monoclinic Sc2CoGe2 [C2/m]; r²SCAN; K0: 111 GPa
cubic KCaCl3; r²SCAN+rVV10; K0: 29 GPa
triclinic FeTa2S6 [P1]; r²SCAN+U; K0: 29 GPa
tetragonal SrPd2Ge2 [I4/mmm]; r²SCAN; K0: 84 GPa
trigonal KAg2FeV2O8 [P-3]; r²SCAN+U; K0: 91 GPa
orthorhombic BaSi2 [Pnma]; r²SCAN+rVV10; K0: 36 GPa; vs measured: bulk modulus = 27.94 GPa (powder, high-pressure X-ray diffraction)
ε-TiH2 [I4/mmm]; r²SCAN; K0: 149 GPa; vs measured: bulk modulus = 142 GPa (powder, synchrotron X-ray diffraction to 90 GPa)
orthorhombic SrV2O6 [Pnma]; r²SCAN+U; K0: 84 GPa
triclinic Pr2Mo4O15 [P-1]; r²SCAN; K0: 54 GPa
triclinic CuZnW2O8 [P1]; r²SCAN+U; K0: 130 GPa
hexagonal LiI; r²SCAN; K0: 16 GPa; vs measured: LiI (rocksalt, Fm-3m): bulk modulus = 17.1 GPa (293 K)
cubic TaOs3 [Pm-3m]; r²SCAN; K0: 358 GPa